{"compound": "BaGa2O3S", "space_group": "Imm2, no. 44", "method": "DD-r²SCANH with spin-orbit coupling", "calculated bandgap [eV]": 5.49}
{"compound": "Fe-Ga compound Fe2Ga3", "space_group": "P-3m1, no. 164", "method": "DFT (PBEsol)", "highest magnetic moment on any atom [Bohr magnetons]": 1.87, "saturation magnetic polarisation Js [T]": 0.00, "absolute spin polarisation at the Fermi level [%]": 0.00, "magnetic energy difference ΔE = E_other − EFM (lowest-energy other order) [meV per magnetic atom]": -22}
{"compound": "V-Mo-Ir compound V6Mo5Ir", "space_group": "Immm, no. 71", "method": "r2SCAN meta-GGA", "remark": "60% if the elements aren't told apart", "percentage of total facet area from the dominant form in the equilibrium morphology [%]": 34}
{"compound": "2H-CuCoO2", "method": "DFT (PBEsol)", "net magnetic moment μ [Bohr magnetons per atom]": 0.00}
{"compound": "NiCu5", "space_group": "Cmmm", "method": "r2SCAN meta-GGA", "calculated bandgap [eV]": 0.00}
{"compound": "calcium tantalum vanadium oxide (Ca7Ta32VO88)", "space_group": "P312, no. 149", "method": "r2SCAN meta-GGA", "remark": "the magnetic order is undecided", "highest magnetic moment on any atom [Bohr magnetons]": 2.43, "saturation magnetic polarisation Js [T]": 0.02}
{"compound": "BiAsTe3", "space_group": "R3m", "method": "HSE06 hybrid DFT", "calculated Eg^dir [eV]": 0.77, "calculated energy gap including spin-orbit interaction [eV]": 0.08}
{"compound": "zinc-blende CdTe", "space_group": "F-43m", "lab value": "band gap = 1.45 eV (cubic), density = 5.85 g/cm³ (polycrystal, hot-pressed)", "method": "HSE06+D3", "calculated Eg^dir [eV]": 1.69, "ρ_calc [g/cm^3]": 5.96}
{"compound": "Cu-Pb compound Cu3Pb", "space_group": "Pmmn, no. 59", "system": "(100) face, slab: large", "method": "r2SCAN meta-GGA", "Ead of F using r²SCAN [eV]": -0.704}
{"compound": "titanium tantalum nitride (Ti4TaN4)", "space_group": "I4/m, no. 87", "method": "DFT-LDA", "formation enthalpy [eV per atom]": -1.90}
{"compound": "Cs2ZnSnTe4", "space_group": "I-42m", "method": "r²SCAN+rVV10", "modulus of rigidity (G) [GPa]": 11, "Young's modulus [GPa]": 29}
{"compound": "(112)-oriented S2O5F2 surface", "space_group": "P-421c, no. 114", "method": "r²SCAN+rVV10", "surface energy γ [J m-2]": 0.13}
{"compound": "cerium copper silicide (CeCu2Si)", "space_group": "Cmcm, no. 63", "system": "(131) face", "method": "r2SCAN meta-GGA", "r2SCAN molecular adsorption energy of H2 [eV]": -0.16}
{"compound": "Ba-Ga-Sn compound BaGa3Sn", "space_group": "I4mm, no. 107", "method": "r²SCAN+rVV10", "modulus of rigidity (G) [GPa]": 25, "Young's modulus [GPa]": 66}
{"compound": "In2GeTe", "space_group": "I-42d, no. 122", "method": "r²SCAN+rVV10", "calculated bandgap [eV]": 0.24}
{"compound": "1T-TaS2", "space_group": "P-3m1", "lab value": "TaS2 (Fmm2): volume = 35.06 Å³/atom (diffraction)", "method": "r²SCAN+D4", "V/N [Å³/atom]": 19.8}